Computed values

Cs4GaVP4 (I222); PBE; cell volume per atom 34.8 Å³/atom
orthorhombic KCNTe (Pbcm, #57); r2SCAN; cell volume per atom 25.9 Å³/atom
tetragonal In2PAs (P-4m2, #115), (110) biaxial strain, ε = +2%; GFN1-xTB (tight binding); cell volume per atom 27.6 Å³/atom
hexagonal NbC (P6_3/mmc, #194); LDA; cell volume per atom 12.8 Å³/atom; vs expt.: NbC (Fm-3m): volume 11.16 Å³/atom (diffraction)